First-principles data

AcTlSe2 (space group R-3m) / r2SCAN / ΔH_f: -1.66 eV/atom
CGe5Sn2 (space group Cmm2), +0.8% biaxial strain parallel to (100) / PBEsol (remark: without LO-TO splitting) / highest Γ-point phonon frequency: 477 cm^-1
Ba2GaNbO6 (space group Fm-3m), +3% biaxial strain parallel to (111) / HSE06 / calculated min. direct gap: 4.520 eV
LiO6Pb2Sc (space group R3), uniaxial [11-20] strain of -0.8% / r2SCAN+rVV10 / elastic strain energy: 0.370 meV per atom / uniaxial tensile stress (negative in compression): -1.196 GPa
Hg3SeSnTe3 (space group P4/mmm) / HSEsol / DOS within ~0.2 eV of E_F: 0.290 states/eV per atom
GaIn5P4Sb2 (space group C222) / HISS / calculated bandgap: 1.11 eV
Sc3Cu2Zn (space group P4/mmm) / PBEsol / V/N: 17.0 Å^3/atom
CuHf2V3 (space group R-3m) / HSEsol+SOC / calculated bandgap: 0.00 eV
zinc-blende MgSe (space group F-43m) / AFQMC / energy of cohesion: 3.588 eV/atom [experimental value: MgSe (phase not stated): cohesive energy 662 kJ/mol (heats of formation)]
Au2Ir (space group I4/mmm) / HSE06 / DOS within ~0.2 eV of E_F: 0.411 states/eV per atom / electron spin polarization in an energy window around E_F: -26.98 % / max. atomic spin moment m_s: 1.181 μB
MgO2Zn (space group P6_3mc) / DSH / calculated bandgap: 4.84 eV [experimental value: Mg0.5Zn0.5O (alloy): band gap 4.5 eV (film, metastable solid solution)]
Al2MgO4 spinel (space group Fd-3m), +2% strain along the [110] axis, no transverse cell relaxation / r2SCAN (remark: without LO-TO splitting) / highest Γ-point phonon frequency: 753 cm^-1 [experimental value: unstrained Al2MgO4 (cubic spinel, Fd-3m): highest zone-centre phonon 768 cm⁻¹ (single crystal, confocal Raman)]
Au2Bi3Ca6Cu (space group Immm) / PBEsol / bulk elastic modulus: 46 GPa
Ta2O5 (space group Pmmn) / LDA / calculated bandgap: 2.28 eV [experimental value: Ta2O5 (phase not stated): band gap 4.2 eV (300 K)]
GeMoSi3V (space group Cm), (100) in-plane biaxial strain of +4.5%, no out-of-plane cell relaxation / vdW-DF2 / DOS within ~0.2 eV of E_F: 0.452 states/eV per atom / elastic strain energy: 51.58 meV per atom / mean in-plane stress σ_∥ (positive = tensile): 11.26 GPa
In2Al4P5Bi (space group P3m1) / r2SCAN / V/N: 23.9 Å^3/atom